Simulation summary

Calculations on MnCoPtNi (Pmmm) (-0.75% biaxial strain in the (100) plane) with WC yield a calculated band-gap energy of 0.00 eV.
With revTPSS, we obtain for Pt₂NiCuAl₅ (P3m1, #156) (uniaxial strain ∥ [0001]: +1.5%) a calculated band-gap energy of 0.00 eV.
With GW (G0W0 from LDA), we obtain for ZrSnS₄ (P3̄m1, #164) a calculated band-gap energy of 1.63 eV.
Calculations on Mg₂ZnO₃ (I4/mmm, #139) (ε_biax = -0.8% in the (001) plane) with PBEsol yield a calculated band-gap energy of 2.32 eV.
With PW91, we obtain for a sheet of TaWSe4 (+1% uniaxial strain in its plane, at right angles to a shortest lattice vector) a calculated band-gap energy of 0.00 eV.
With HSE06, we obtain for Sb₂SeTe₂ (R3m, #160) (uniaxial strain ∥ [112̄0]: +2%) (remark: doubtful) a calculated band-gap energy of 0.59 eV. As measured, unstrained Sb2SeTe2 (alloy, R-3m) has a band gap of 0.38 eV (4.2 K, infrared transmission).
With revTPSS, we obtain for CsPbBr₂I (Amm2, #38) (uniaxial strain ∥ [100]: +3%) a calculated band-gap energy of 1.61 eV.
With PBE+D3, we obtain for cadmium(II) chloride (R3̄m, #166) (ε_biax = -1% in the (0001) plane) a calculated band-gap energy of 3.42 eV. When unstrained CdCl2 (R-3m) is measured, the band gap is 6.4 eV (single crystal, near-normal-incidence reflectance).